crystal & symmetry & system & functional & remark & result & measured \\
\hline
PdY$_2$As$_2$ & P6$_3$mc & - & PET-OMat-S (machine-learned potential) & - & lowest Γ-point phonon frequency excluding acoustic modes (imaginary reported as negative) 50.63 cm^-1 & - \\
chalcopyrite AlCuSe$_2$ & I$\bar{4}$2d & P atom occupying a Se lattice site, substitution level 1/16 & HSE06 & - & calculated max. energy gap near E$_F$ 2.186 eV; calculated E$_{LUMO}$ − E$_{HOMO}$ 0.000 eV & undoped AlCuSe2 (I-42d): band gap = 2.5 eV (optical absorption and thermoreflectance) \\
AgSrP & P6$_3$/mmc & - & r2SCAN & - & volume per atom 23.3 Å³ per atom & volume = 23.09 Å³/atom (diffraction) \\
ZnLaSi & I4$_1$md & - & OFR2 & - & density of states within about 0.2 eV of the Fermi energy 0.694 states/eV per atom & - \\
stannite Cu2HgSiTe4 & I-42m & (100) surface, 6.1 Å film & LDA & - & calculated smallest direct gap 0.711 eV & - \\
Mg2Sc2MnS6 & - & (110) film, about 10 Å thick (on the ordered crystal's own axes), with Se for the outermost S & PBEsol & - & ionization potential (IP) 4.92 eV & - \\
AgZnPO4 & I-4 & Sn substituting for P, 1 in 5 & TASK & - & net μ$_{spin}$ per cell 0.999 μ_B; largest local magnetic moment (spin contribution) 0.136 μ_B & - \\
GaPd$_2$Mn & - & (100) film, ~8 Å thick ({110} of the parent tetragonal lattice), outermost Ga replaced by In & HSE06 & - & work function φ 4.25 eV & - \\
Zn$_4$Cd$_2$SeTe$_5$ & P3m1 & neutral Te monovacancy (site 2 of 5), 36-atom supercell, referenced to the pure elements & HSE06 & doubtful: it includes the strain energy of another functional's geometry & formation energy 3.29 eV & - \\
ordered Ta$_{0.5}$Nb$_{0.5}$N(10$\bar{1}$0) surface & P$\bar{6}$2m & 5.9 Å thick film & PET-OMat-S (machine-learned potential) & - & surface formation energy 2.64 J/m² & - \\
Ga$_4$Mn$_2$Sc & I4/mmm & - & MACE-MPA-0 (machine-learned potential) & - & G$_H$ 56.23 GPa; polycrystalline Young's modulus (Hill) 136.6 GPa; c$_{11}$ 162.8 GPa; c$_{12}$ 77.14 GPa; c$_{13}$ 22.96 GPa; c$_{33}$ 155.1 GPa & - \\
Sn$_4$Ni$_{15}$Sb & P4/mmm & - & PET-OMat-S (machine-learned potential) & - & bulk modulus B$_0$ 164 GPa & - \\
AlWO$_4$ & C2/m & Br atom occupying an O lattice site (site 2 of 3), substitution level 1/24 & r2SCAN+rVV10 & - & net μ$_{spin}$ per cell 1 μ_B; largest local magnetic moment (spin contribution) 0.179 μ_B & - \\
LaTiP₂O₈ & C2, #5 & oxygen-site chlorine (site 4 of 4), site fraction 1/32 & r2SCAN+rVV10 & - & net μ$_{spin}$ per cell 5 μ_B; largest local magnetic moment (spin contribution) 1.117 μ_B & - \\
RuGeSi & P4/nmm & (001) surface, 10.7 Å film & HISS+SOC & doubtful & work function φ 4.79 eV & - \\
Sc2Pt4AlSi3 & P-4m2 & neutral Sc-on-Pt antisite (site 3 of 3), 40-atom cell & PBEsol & - & density of states within about 0.4 eV of the Fermi energy 0.511 states/eV per atom & - \\